Cd₂Zn₃Se₄Te in Imm2, -1.5% biaxial strain in the (001) plane / Stillinger-Weber (force field) / cell volume per atom: 25.4 Å³ per atom
GeSSe, ultrathin sheet, +2.4% uniaxial strain in its plane, at right angles to a shortest lattice vector / DFT (PBE) / elastic strain energy: 3.696 meV atom⁻¹ / σ_2D (uniaxial, tensile positive): 1.321 N/m
CdGa2S4 in Fd-3m, -1.2% uniaxial strain along [001] / DFT (r2SCAN) / electron effective mass m*: 0.46 m_0; vs experiment: unstrained CdGa2S4 (I-4): electron mass 0.19 m_e (single crystal, in the basal plane, 10 K, analysis of measured exciton spectra)
VSi3 in Pm-3n / SevenNet-0 (machine-learned potential) / cell volume per atom: 13.5 Å³ per atom